compound  space group  case  measured  functional  remark  result
MoS2  -  sheet  -  RPBE  -  hole effective mass (harmonic mean over directions) 2.694 m_0
SrCaF4  R-3m  -1.5% biaxial strain in the (0001) plane  -  PET-OMAD-S (machine-learned potential)  -  frequency of the lowest Γ-point optical mode (negative values denote imaginary frequencies) 118.2 cm^-1
SiGa  P63mc  at 2 GPa  -  MS2  -  density of electronic states g(E) within roughly 0.2 eV on either side of the Fermi level 0.360 states/eV per atom; average Fermi velocity 9.589 10⁵ m/s
aluminium antimonide  F-43m  -  shear modulus 33 GPa (polycrystal, 298 K), Young's modulus 79.4 GPa (zincblende, isotropic polycrystal average), C11 89.39 GPa (sphalerite, 300 K, ultrasonic wave propagation), C12 43 GPa, C44 41.55 GPa (sphalerite, 300 K, ultrasonic wave propagation)  PBE+D3(BJ)  -  Voigt–Reuss–Hill shear modulus 29.49 GPa; Young's modulus E in the Hill approximation 74.97 GPa; C11 81.50 GPa; C12 41.14 GPa; C44 38.02 GPa
Sr2HfGeO6  Fm-3m  -  -  DFT (PBEsol)  -  static relative permittivity 28.3
elemental gallium-I  -  -1% biaxial strain in the (100) plane  -  DFT (PBEsol)  doubtful: the k-mesh, or the interpolation on it, may be too coarse  frequency of the lowest Γ-point optical mode (negative values denote imaginary frequencies) 62.88 cm^-1
rock-salt lanthanum mononitride  -  -  volume 18.62 Å³/atom (diffraction)  LAK  -  mean atomic volume 19.2 Å3/atom
marcasite ruthenium diphosphide  -  +3% biaxial strain in the (100) plane  -  revPBE  -  calculated E_g^dir 0.981 eV
SrCaFe2Bi4  P4mm  -  -  SevenNet-0 (machine-learned potential)  not the ground state  formation enthalpy -0.16 eV atom⁻¹
ordered WS0.5Se1.5  P-3m1  -  -  r2SCAN+D3(BJ)  -  formation enthalpy -0.70 eV atom⁻¹
MnNiSeTe  P3m1  on the lattice of MnZnSeTe  -  DFT (PBE)  doubtful  magnetization M 0.77 Bohr magnetons per atom
SnFeGe  Ima2  spins ferromagnetic  -  PBE+D2  -  density of electronic states g(E) within roughly 0.4 eV on either side of the Fermi level 0.596 states/eV per atom; spin polarisation near the Fermi level -23.65 %; max. atomic spin moment m_s 1.679 Bohr magnetons
HfZrTi2N4  Pmmm  -0.8% biaxial strain in the (010) plane  -  DFT (PBE)  -  unit-cell parameter a 3.111 Å; unit-cell parameter b 4.442 Å; unit cell dimension c 6.228 Å; crystallographic density D_x 8.134 g/cm³; average nearest-neighbor distance ⟨d_NN⟩ 2.189 Å; minimum first-shell distance around N 2.177 Å
Ti3Se2Te4  P3m1  +3% uniaxial strain along [11-20]  -  PBE+D3(BJ)  -  unit-cell parameter a 3.631 Å; unit cell dimension c 18.61 Å; crystallographic density D_x 6.233 g/cm³; average nearest-neighbor distance ⟨d_NN⟩ 2.649 Å; minimum first-shell distance around Te 2.729 Å; longest Te bond length in the first coordination shell 2.789 Å
ordered Cd0.5Hg0.5S  R3m  -2.4% biaxial strain in the (0001) plane  -  DFT (PBE)  -  mean atomic volume 25.8 Å3/atom
FeTeS  P21/c  +2% uniaxial strain along [010]  -  DFT (PBE)  -  mean atomic volume 17.6 Å3/atom